Computed values

Q: What does PBEsol give for PtIn7 in Fm-3m?
A: The V/N is 22.8 A^3/atom.

Task: estimate the PET-MAD-S 1.6+D3(BJ) (machine-learned potential) result for Mg2SnTe4 in I-42m.
Answer: V/N 35.1 A^3/atom

Task: estimate the MACE-MPA-0 (machine-learned potential) result for simple cubic elemental bismuth.
Answer: V/N 35.1 A^3/atom
As measured, Bi (R-3m) has a volume of 35.38 Å³/atom (diffraction).

Task: estimate the r2SCAN result for CaSb4 in P21/c.
Answer: V/N 36.6 A^3/atom